{"compound": "trigonal Te", "space_group": "P3221", "method": "GGA-PBEsol", "atomic volume [Å³/atom]": 32.0, "lab value": "volume 33.77 Å³/atom (diffraction)"}
{"compound": "Cu2InGaO4", "space_group": "Pmma", "method": "r²SCAN", "lattice parameter a [Å]": 11.48, "b lattice parameter [Å]": 3.129, "c lattice constant [Å]": 5.466}
{"compound": "Gd4O4SeS", "space_group": "P2/m", "method": "PBE0", "theoretical band gap [eV]": 4.29}
{"compound": "HfGeO4", "space_group": "Cmmm", "system": "(100) facet, 12.9 Å slab", "method": "SCAN", "IP [eV]": 8.30}
{"compound": "rock-salt ScN", "system": "(001) facet, 11.2 Å slab", "method": "LDA", "electronic DOS in a window of about ±0.2 eV centered on the Fermi energy [states/eV per atom]": 0.016}
{"compound": "Al4P2AsSb", "space_group": "Pmm2", "method": "GGA-PBEsol", "atomic volume [Å³/atom]": 23.0}
{"compound": "Na3Li5Se4", "space_group": "P-43m", "method": "MACE-MPA-0 (machine-learned potential)", "G_VRH [GPa]": 14.50, "isotropic Young's modulus in the Voigt–Reuss–Hill (VRH) scheme [GPa]": 37.23, "highest Gamma-point phonon wavenumber of the calculated cell [cm^-1]": 324.8, "isotropic Poisson ratio (VRH)": 0.284, "longitudinal acoustic velocity (polycrystalline average) [km/s]": 4.242, "polycrystalline transverse sound velocity [km/s]": 2.330}
{"compound": "monoclinic KO3Cl", "space_group": "P2_1/m", "system": "(010) facet, 11.2 Å slab", "method": "r²SCAN", "⟨d_NN⟩ [Å]": 1.735, "vertical distance between the film's topmost and bottommost nuclei [Å]": 10.57, "minimum interatomic distance [Å]": 1.477}
{"compound": "SnPt2S2Te2Se2", "system": "isolated sheet", "method": "LAK", "IP [eV]": 5.85}
{"compound": "ZrMoIr2Si2", "space_group": "Pmc21", "system": "(010) surface, 7.2 Å film", "method": "r2SCAN+rVV10", "WF [eV]": 4.02}
{"compound": "MgZn2O3", "space_group": "P3m1", "system": "(11-20) facet, 4.8 Å slab", "method": "GGA-PBEsol", "γ_surf [J/m²]": 1.19}
{"compound": "InGaSe2", "space_group": "P3m1", "system": "isolated sheet, layer count 1", "method": "PBEsol+D3", "remark": "doubtful", "IP [eV]": 5.87}
{"compound": "Na2NBr", "space_group": "P-6m2", "system": "neutral interstitial helium (He_i), 32-atom supercell, referenced to the pure elements", "method": "GGA-PBEsol", "defect formation enthalpy ΔH_f [eV]": 0.31}
{"compound": "LaAlO3", "space_group": "Imma", "system": "Zr substituting for La, 1 in 8", "method": "GGA-PBE", "net spin magnetisation per cell [μB]": 1, "largest on-site spin moment [μB]": 0.617}
{"compound": "SbPO4", "space_group": "P2_1/m", "system": "isolated sheet, N = 2 layers", "method": "r2SCAN+rVV10", "theoretical lowest direct bandgap [eV]": 4.787}
{"compound": "HfWN2", "space_group": "P-6m2", "system": "(11-20) facet, 4.4 Å slab", "method": "GGA-PBEsol", "γ_surf [J/m²]": 2.82}
{"compound": "In3Ga2P3As2", "space_group": "Cm", "system": "neutral As vacancy (next to 1 Ga and 3 In), 30-atom cell, from the pure elements", "method": "AM05", "remark": "doubtful: it includes the strain energy of another functional's geometry", "defect formation enthalpy ΔH_f [eV]": 2.04}
{"compound": "TiMo", "space_group": "Cmmm", "system": "(100) surface, 9.5 Å film", "method": "LDA", "electronic DOS in a window of about ±0.2 eV centered on the Fermi energy [states/eV per atom]": 1.352}
{"compound": "Sc9Al6C2N13", "space_group": "Cm", "system": "far configuration", "method": "mBJ", "net spin magnetisation per cell [μB]": 2, "largest on-site spin moment [μB]": 0.391}
{"compound": "MgCdZn2O4", "space_group": "Amm2", "method": "HSE06", "theoretical lowest direct bandgap [eV]": 2.227}
{"compound": "MnP-type NiGe", "system": "(001) facet, 11.5 Å slab", "method": "GGA-PBEsol", "electronic DOS in a window of about ±0.2 eV centered on the Fermi energy [states/eV per atom]": 0.458}
{"compound": "W7Mo", "space_group": "C2/m", "system": "Zr substituting for W (site 3 of 4), 1 in 21", "method": "r²SCAN", "electronic DOS in a window of about ±0.4 eV centered on the Fermi energy [states/eV per atom]": 0.423}
{"compound": "Mg4S2SeTe", "space_group": "P3m1", "system": "neutral vacancy on the tellurium sublattice (V_Te), 32-atom supercell, referenced to the pure elements", "method": "SevenNet-l3i5 (machine-learned potential)", "defect formation enthalpy ΔH_f [eV]": 2.58}
{"compound": "CaCdF4", "space_group": "P4/mmm", "method": "GGA-PBE", "theoretical lowest direct bandgap [eV]": 4.227}
{"compound": "InAlO3", "space_group": "C2/m", "method": "LAK", "theoretical band gap [eV]": 3.51}
{"compound": "tetragonal WB", "system": "(110) facet, 5.6 Å slab", "method": "r²SCAN", "WF [eV]": 4.76}
{"compound": "SnSi5", "space_group": "Imm2", "system": "(010) facet, d_slab = 5.9 Å, hydrogen termination", "method": "LAK", "EA [eV]": 2.95}
{"compound": "WMoTe4", "space_group": "Pmma", "system": "isolated sheet, layer count 1", "method": "optB88-vdW", "IP [eV]": 4.87}
{"compound": "Ag6SnSb", "space_group": "Pmm2", "system": "neutral antimony-on-silver antisite (Sb_Ag) (site 3 of 4), 32-atom supercell, referenced to the pure elements", "method": "AM05", "remark": "doubtful: it includes the strain energy of another functional's geometry", "defect formation enthalpy ΔH_f [eV]": 0.59}
{"compound": "CdZnSeTe", "space_group": "P3m1", "system": "(11-20) surface, 6.5 Å film", "method": "GGA-PBE", "EA [eV]": 3.83}
{"compound": "Y2Al3GaN6", "space_group": "P1", "method": "PET-OMat-S (machine-learned potential)", "incompressibility [GPa]": 159}
{"compound": "WMoSe4", "space_group": "P-6m2", "system": "Sb substituting for W, 1 in 4", "method": "GGA-PBE", "theoretical gap between the highest occupied and lowest unoccupied levels [eV]": 0.000}